tetragonal MgCdS2 (magnesium cadmium sulfide) (No. 123); HSEsol; calculated Eg^dir: 2.476 eV
tetragonal intermetallic YSc2Ni3 (No. 123); PET-OMat-S (machine-learned potential); C44: 34.38 GPa; ν_VRH: 0.333; polycrystalline P-wave velocity: 4.999 km s⁻¹; transverse acoustic velocity vT in polycrystalline form: 2.503 km s⁻¹; elastic Debye temperature θD: 325.4 K
CdCuZn2 (P4/mmm); DFT (r2SCAN); crystallographic density Dx: 8.524 g/cc; mean distance to the closest neighbouring atom: 2.616 Å; cell parameter a: 3.021 Å; c-axis lattice parameter: 6.545 Å; Cd-site bond length averaged over the 14 nearest neighbours: 2.969 Å
monoclinic Hf2ZrS6 (hafnium zirconium sulfide) (No. 8); mBEEF; calculated VBM–CBM gap: 1.41 eV
tetragonal Cu2SrSiAs (No. 107); HSE12s; mean atomic volume: 18.2 Å3/atom
triclinic Na4H4TeS3 (No. 1); DFT (LDA); calculated Eg^dir: 0.892 eV
GeSi5N8 (F-43m); hybrid DFT (HSE06); calculated VBM–CBM gap: 4.86 eV
tetradymite (Bi2Te2S) (R-3m); r²SCAN+rVV10+SOC; calculated Eg^dir: 0.331 eV [expt.: band gap = 0.22 eV (polycrystal, from the Seebeck coefficient against temperature)]
tetragonal intermetallic Ti2AgCu (No. 99); DFT (r2SCAN); N(E) within ~0.2 eV of EF: 0.563 states/eV per atom; average vF: 3.859 10⁵ m/s
tetragonal osmium tetroxide (OsO4) (No. 121), external pressure of 2 GPa; rVV10 (remark: without LO-TO splitting); highest optical phonon frequency at Γ: 970 cm^-1
orthorhombic GaAl2As3 (gallium aluminum arsenide) (No. 71); PET-OMAD-S (machine-learned potential) (remark: without LO-TO splitting); highest optical phonon frequency at Γ: 229 cm^-1
MgCdHg3O5 (P1); DFT (PBEsol); mean atomic volume: 15.6 Å3/atom